We ran HSE06@PBE on fluorite CdF2(111) in Fm-3m, cubic (film thickness 9.5 Å) and found that its calculated lowest direct band-gap energy E_dir is 5.399 eV. In the lab, bulk CdF2 (Fm-3m) shows a smallest direct gap of 8.4 eV. We ran DFT (LDA) on 4H-SiC(10-10) in P63mc, hexagonal (H-terminated 5.3 Å slab) and found that its calculated lowest direct band-gap energy E_dir is 3.107 eV. In the lab, bulk SiC (cubic, F-43m) shows a smallest direct gap of 6.0 eV (300 K). When MgSiO3 ilmenite is calculated with HSE06@PBE, the calculated lowest direct band-gap energy E_dir is 7.775 eV. Measurements on MgSiO3 (enstatite, Pbca) find a band gap of 8.8 eV (300 K, normal-incidence specular reflectance). We ran LDA+U on TiGe2O6(001) in C2, monoclinic (film thickness 5.9 Å) and found that its calculated lowest direct band-gap energy E_dir is 2.806 eV. When α-cristobalite-like CO2 is calculated with LAK, the calculated lowest direct band-gap energy E_dir is 7.720 eV. We ran DFT (LDA) on a 2D sheet of tetragonal SnO (1-layer-thick film) and found that its calculated lowest direct band-gap energy E_dir is 3.152 eV. As measured, bulk SnO (P4/nmm) has a smallest direct gap of 2.5 eV. We ran HSE06@PBE on the (11-20) surface of w-BN in P63mc (3.8 Å film) and found that its calculated lowest direct band-gap energy E_dir is 4.168 eV. Experiment gives BN (hexagonal (layered), P63/mmc) a smallest direct gap of 6.42 eV (film, 300 K, photocurrent excitation spectroscopy). When a 2D sheet of BiSb3Se2Te4 in Pm, monoclinic (1-layer-thick film) is calculated with HSE06@PBE, the calculated lowest direct band-gap energy E_dir is 1.361 eV. When InScO3 in R3c, rhombohedral is calculated with HSEsol, the calculated lowest direct band-gap energy E_dir is 4.303 eV. When the (11-20) surface of ScAlN2 in P3m1 (10.0 Å film) is calculated with DFT-HSE06, the calculated lowest direct band-gap energy E_dir is 3.200 eV. When epsilon-FeSi in P213 is calculated with HSEsol (remark: doubtful: the step to a band edge, which was taken from another method's bands, may not hold here), the calculated lowest direct band-gap energy E_dir is 1.382 eV. When it is measured, the smallest direct gap is 0.07 eV (cubic FeSi (B20), single crystal, 7 K, spectroscopic ellipsometry). We ran HSE06@PBE on 2H-GaP(10-10) (film thickness 6.6 Å) and found that its calculated lowest direct band-gap energy E_dir is 2.373 eV. Measurements on GaP (P63mc) find a band gap of 2.19 eV (nanostructure, film, 10 K, photoluminescence excitation). We ran DFT-PBE on Al3BAs4(11-20) in R3m, rhombohedral (film thickness 5.8 Å) (remark: doubtful: the gap is so narrow that the bands may be crossed or inverted) and found that its calculated lowest direct band-gap energy E_dir is 0.027 eV. When Ga3P2As(010) in Imm2, orthorhombic (film thickness 17.5 Å) is calculated with PBE+SOC, the calculated lowest direct band-gap energy E_dir is 1.465 eV. When alpha-quartz SiO2(0001) (film thickness 7.3 Å) is calculated with RPBE+D3, the calculated lowest direct band-gap energy E_dir is 3.819 eV. Measurements on bulk SiO2 (P42/mnm) find an optical gap of 8.75 eV (single crystal, 290 K, optical absorption threshold). When VGaC2(11-20) in R3m, rhombohedral (film thickness 8.2 Å) is calculated with DFT (LDA), the calculated lowest direct band-gap energy E_dir is 0.666 eV.